## SrFe₂P₄O₁₄ (P-1), substitutional Ti impurity at the Fe site (Ti_Fe) (site 2 of 2), 1/4 substitution
DFT-PBE results
remark: not the ground state
cell parameter a: 4.893 Å
b-axis lattice constant: 7.133 Å
unit-cell parameter c: 8.117 Å
average bond length at the dopant site (6 nearest neighbors): 1.965 Å
change in average atomic volume: 0.481 %

## ordered Mg₀.₁₂₅Zn₀.₈₇₅O (P3m1), substitutional P impurity at the O site (P_O) (site 7 of 8), 1/24 substitution
DFT-PBEsol results
cell parameter a: 3.252 Å
unit-cell parameter c: 21.08 Å
average bond length at the dopant site (4 nearest neighbors): 2.258 Å
change in average atomic volume: 2.346 %

## SnPtS₂Se₂ (P3m1), neutral Se vacancy (V_Se) (next to 3 Sn), vs. pure elements, 24 atoms/cell
SCAN results
remark: doubtful: it includes the strain energy of another functional's geometry
E_form: 1.3 eV

## titanium orthosilicate (TiSiO₄) (Cmmm)
MACE-MPA-0 (machine-learned potential) results
cell volume per atom: 9 Å^3/atom

## Ga₅BAs₆ (P3m1), neutral Li interstitial defect (Liᵢ), vs. pure elements, 48 atoms/cell
DFT-PBEsol results
E_form: -0.4 eV

## SnSi₂ (C2/m), (100) surface plane, H-terminated 18.5 Å slab
DFT-PBE results
ionisation energy: 4.4 eV

## MnP-type iridium monosilicide
DFT (r2SCAN) results
remark: doubtful: it includes the strain energy of another functional's geometry
formation energy: -0.7 eV per atom
experiment: formation enthalpy = -129 kJ/mol

## Au2S3 (Fdd2), (010) surface, 7.1 Å film
PBE+D4 results
EA: 4.8 eV

## Sn₂GeSeTe₂ (P3m1)
DFT (r2SCAN) results
cell parameter a: 4.298 Å
unit-cell parameter c: 11.14 Å

## HfTi₅N₆ (P2/m), substitutional Pb impurity at the Ti site (Pb_Ti) (site 3 of 3), 20% Pb substitution
DFT (r2SCAN) results
electronic density of states near the Fermi level (within about 0.4 eV): 0.350 states/eV per atom

## WMoSi4 (P4/mmm), V substituting for W, 1 in 4
DFT-PBE results
substitutional energy: -0.3 eV

## L11 NiCu (R-3m)
DFT-PBE results
average Fermi velocity: 3.401 10⁵ m/s
maximum local spin moment: 0.168 Bohr magnetons